1. GaBP₂ (R3m): HSE06@PBE calculated band gap Eg 1.1 eV
2. CdP2 (Pna21): HSE06@PBE calculated band gap Eg 2.1 eV; vs expt.: CdP2 (P43212): band gap = 2.02 eV (single crystal, 293 K)
3. Hf₂N₂O (P2₁/m): HSEsol calculated band gap Eg 2.2 eV
4. HgFeAl₄Se₈ (F4̄3m), (001) plane strained biaxially by +2.25%: hybrid DFT (HSE06) calculated band gap Eg 1.9 eV
5. WMo₃S₃Se₅ (P3m1), (0001) in-plane biaxial strain of +2.4%, no out-of-plane cell relaxation: HSE06@PBE calculated band gap Eg 0.8 eV
6. Ba₃SrMo₄O₁₆ (P1), (010) plane strained biaxially by +1.5%: AM05 calculated band gap Eg 3.9 eV
7. AlGa2Sb3 (P3m1): DFT-LDA calculated band gap Eg 0.4 eV
8. BaPbZr₂O₆ (Pmm2), uniaxial [001] strain of -1.6%: PBE0@PBE calculated band gap Eg 5.6 eV
9. ScGaO₃ (Cm), (010) plane strained biaxially by -2.4%: hybrid DFT (HSE06) calculated band gap Eg 4.8 eV
10. GeSiO4 (I-4): PBE0@PBE calculated band gap Eg 7.3 eV
11. Pt4Pd (C2/m): DFT (PBE) calculated band gap Eg 0.0 eV
12. Mg₂SSe (P4̄m2), (001) plane strained biaxially by +2%: GW (G0W0@LDA) calculated band gap Eg 4.1 eV
13. ZrC (F4̄3m), lattice fixed to that of SnC: hybrid DFT (HSE06) calculated band gap Eg 1.1 eV
14. InGa₃Se₄ (P3m1): hybrid DFT (HSE06) calculated band gap Eg 1.4 eV
15. O3-NaVO₂, (001) plane strained biaxially by +3%: DFT (PBE) (remark: not the ground state) calculated band gap Eg 0.0 eV
16. Mo4S4SeTe3 (P3m1), +1.5% shear strain between [11-20] and [1-100]: DFT (PBE) calculated band gap Eg 0.0 eV